{"compound": "kesterite copper zinc silicon sulfide", "space_group": "I-4", "method": "GGA-PBEsol", "calculated smallest direct gap [eV]": 1.594, "observed": "Cu2ZnSiS4 (wurtz-stannite, Pmn21): smallest direct gap 3.32 eV (300 K)"}
{"compound": "AlBP2", "space_group": "Pmn21", "method": "GW (G₀W₀@PBEsol)", "calculated smallest direct gap [eV]": 1.317}
{"compound": "Ta2Ca3O8", "space_group": "C2/m", "method": "r²SCAN", "remark": "doubtful: two programs disagree under PBEsol", "calculated smallest direct gap [eV]": 5.002}
{"compound": "CdHg2Zn2Se5", "space_group": "R3m", "method": "HISS+SOC", "calculated smallest direct gap [eV]": 1.083, "hole mass (harmonic mean over directions) [m_e]": 0.200}
{"compound": "AcCsSe2", "space_group": "P63/mmc", "method": "PBE0", "calculated smallest direct gap [eV]": 4.178}
{"compound": "m-lanthanum niobate", "system": "biaxially strained by -1% in the (010) plane", "method": "r²SCAN+D3(BJ)-ATM", "calculated smallest direct gap [eV]": 4.429, "observed": "unstrained LaNbO4 (monoclinic fergusonite, C2/c): band gap 4.35 eV (powder, UV-vis diffuse reflectance)"}
{"compound": "TiLi2I6", "space_group": "R-3", "method": "RS-DDH", "calculated smallest direct gap [eV]": 2.046}
{"compound": "ScAs3Se2Te4", "space_group": "R3m", "method": "PBE0", "calculated smallest direct gap [eV]": 1.381}